In experiments on Ba2NiWO6 (Fm-3m), the band gap is 3.2 eV (powder, UV-visible diffuse reflectance). According to HSE06, Ba2NiWO6 [Fm-3m] has a calculated Eg^dir of 4.72 eV, a calculated Eg (with SOC) of 4.58 eV, a mass per unit volume of 7.76 g/cc and an E_compound − E_competing phases of -23 meV atom⁻¹.
When AuSn (P63/mmc) is measured, the volume is 22.35 Å³/atom (diffraction). According to rev-vdW-DF2, δ-AuSn [P63/mmc] has an average volume per atom of 23.4 Å³/atom.